Formula; Space group; Functional; Result; observed
CoMnAs; Pnma, #62; DFT (r2SCAN); "max. atomic moment 3.69 μ_B; magnetisation μ_0M 0.90 T; absolute value of the spin polarization at E_F 7 %; energy of the lowest non-ferromagnetic order relative to the ferromagnetic state 31 meV per magnetic atom"; -
GaFe3Ni2Mg3O11; R3m, #160; r2SCAN+U; "max. atomic moment 3.65 μ_B; magnetisation μ_0M 0.00 T; energy of the lowest non-ferromagnetic order relative to the ferromagnetic state -122 meV per magnetic atom"; -
CuCo2Ti5C5; P4/mmm, #123; DFT (r2SCAN); "max. atomic moment 1.75 μ_B; magnetisation μ_0M 0.00 T; absolute value of the spin polarization at E_F 0.00 %; energy of the lowest non-ferromagnetic order relative to the ferromagnetic state -12 meV per magnetic atom"; -
FeNbO2F4; C2; r2SCAN+U+rVV10; "max. atomic moment 4.08 μ_B; magnetisation μ_0M 0.00 T; energy of the lowest non-ferromagnetic order relative to the ferromagnetic state -123 meV per magnetic atom"; -
VCu2Au; P63/mmc; DFT (r2SCAN); "max. atomic moment 2.30 μ_B; magnetisation μ_0M 0.00 T; absolute value of the spin polarization at E_F 0.00 %; energy of the lowest non-ferromagnetic order relative to the ferromagnetic state -180 meV per magnetic atom"; -
Hg2Y; P6/mmm, #191; DFT (r2SCAN); "max. atomic moment 0.14 μ_B; magnetisation μ_0M 0.04 T; absolute value of the spin polarization at E_F 31 %; energy of the lowest non-ferromagnetic order relative to the ferromagnetic state 11 meV per magnetic atom"; -
NaLa2Os3O11; Pn-3; DFT (r2SCAN); "max. atomic moment 0.63 μ_B; magnetisation μ_0M 0.00 T; energy of the lowest non-ferromagnetic order relative to the ferromagnetic state -63.6 meV per magnetic atom"; -
NiTiO3; R3c; r2SCAN+U; "max. atomic moment 1.67 μ_B; magnetisation μ_0M 0.00 T; energy of the lowest non-ferromagnetic order relative to the ferromagnetic state -7 meV per magnetic atom"; "NiTiO3 (ilmenite, R-3): ordered moment 2.25 μB (for Ni); NiTiO3 (R-3): saturation moment per atom 0.446 μB (in a saturating field, 1.5 K, pulsed-field magnetisation)"